Calculated properties

We ran r²SCAN on the (11-20) surface plane of SrAlSiH in P3m1 (t_film = 8.4 Å) and found that its calculated energy band gap is 0.9 eV. Experimentally, bulk SrAlSiH (P3m1) has an optical gap of 0.63 eV (at an unstated temperature, by optical absorption).